Computed values

| crystal | space group | case | functional | remark | average volume per atom [Å³ per atom] | experiment |
|---|---|---|---|---|---|---|
| NaLiMn3O6 | C2 | - | GGA-PBEsol | - | 10.5 | - |
| MoReS₂Te₂ | Imm2, orthorhombic | +2.4% (001) biaxial strain | PET-OMAD-S (machine-learned potential) | - | 21.7 | - |
| Ti₃VO₈ | Cm, monoclinic | -1% (001) biaxial strain | MACE-MPA-0 (machine-learned potential) | - | 12.1 | - |
| FePtNi2 | Pmma | - | PET-OMat-S (machine-learned potential) | - | 12.4 | - |
| orthorhombic NiGe | - | +0.8% [100] uniaxial strain | PET-MAD-S 1.6 (machine-learned potential) | - | 13.3 | unstrained NiGe (Pnma): volume 13.40 Å³/atom (diffraction) |
| Ag₂Co₃ | R-3m, rhombohedral | - | EAM (force field) | - | 13.7 | - |
| CaAu2Si2 | I4/mmm | - | PET-OMAD-S (machine-learned potential) | - | 18.5 | volume 18.70 Å³/atom (diffraction) |
| AuInSe₂ | P3m1, trigonal | - | MACE-MPA-0 (machine-learned potential) | - | 30.0 | - |
| BaPbSn₂O₆ | P4/mmm, tetragonal | - | SevenNet-0 (machine-learned potential) | - | 14.4 | - |
| Ga₂SeS | P-3m1, trigonal | - | RPBE+D3 | - | 24.0 | - |
| SrYPd4C4 | F222 | - | revPBE | - | 15.2 | - |
| ScV | R-3m | - | GGA-PBE | doubtful | 18.1 | - |
| Mg₃HgTe₄ | R3m, rhombohedral | - | rev-vdW-DF2 | - | 34.3 | - |
| rock-salt SnSb | Fm-3m | - | r2SCAN+rVV10 | - | 28.5 | volume 28.79 Å³/atom (diffraction) |
| TiGeSiO6 | P2 | -1.2% uniaxial strain along [001] | GGA-PBEsol | - | 16.6 | - |
| BaSrRu₂O₆ | Amm2, orthorhombic | +1.6% [100] uniaxial strain | GGA-PBEsol | - | 12.6 | - |
| ZnCr2Te4 | Fd-3m | - | GGA-PBE | - | 26.7 | - |
| In₂Ga₂As₃P | P3m1, trigonal | - | GGA-PBE | - | 25.9 | - |
| LaSi | Cmcm | - | r²SCAN | - | 25.9 | LaSi (Pnma): volume 25.16 Å³/atom (diffraction) |
| InGaS₃ | P6₃/mmc, hexagonal | - | SevenNet-0 (machine-learned potential) | - | 21.9 | - |
| Y2HfGeO7 | Cm | - | GGA-PBE | - | 15.4 | - |
| InGa₂AlO₆ | Cm, monoclinic | - | GGA-PBE | - | 11.6 | - |
| Ru | - | - | rev-vdW-DF2 | - | 13.6 | volume 13.57 Å³/atom (diffraction) |
| 4H-SiC | - | pressure: 4 GPa | Tersoff (force field) | - | 9.9 | SiC (27-layer polytype, R3m) at ambient pressure: volume 10.34 Å³/atom (diffraction) |